Formula, Symmetry, System, lab value, Theory, Remark, Result
tetragonal PtS, -, -, volume = 18.36 Å³/atom (diffraction), DFT (PBEsol), -, cell volume per atom 18.3 Å3/atom
TaMnFe, Amm2, -1% uniaxial strain along [100], -, DFT (PBEsol), -, DOS near E_F (about ±0.4 eV) 1.284 states/eV per atom; spin polarization near the Fermi level -1.24 %; max. atomic spin moment m_s 0.599 μ_B; elastic strain energy 1.444 meV per atom; uniaxial stress (tension positive) -3.448 GPa
LiLaHfTiO6, "F-43m, #216", -, -, DFT (r2SCAN), doubtful, average electron effective mass 0.67 m_e
VSnS4, "Cmmm, #65", at a pressure of 0.5 GPa, -, DFT (LDA), -, net spin moment 0.15 Bohr magnetons per atom
CuAu-ordered GaAlN2, "P-4m2, #115", uniaxially strained by -1.5% along [001], -, DFT (PBE), without LO-TO splitting, highest optical phonon frequency at Γ 669 cm^-1
In5Ga3Se8, P3m1, +3.6% shear strain between [0001] and [1-100], -, HSE06@PBE, -, calculated lowest direct band-gap energy E_dir 1.004 eV
PdPt3Ge2Si2, "Pm, #6", -, -, rev-vdW-DF2, -, DOS near E_F (about ±0.2 eV) 0.259 states/eV per atom
KLaTi2O6, "P4/mmm, #123", "uniaxial ε_[100] = +3%, ε_⊥ = 0", -, DFT (LDA), -, mean NN distance 2.090 angstrom; smallest first-neighbour distance of potassium 2.764 angstrom; distance from potassium to the furthest atom in its first coordination sphere 2.889 angstrom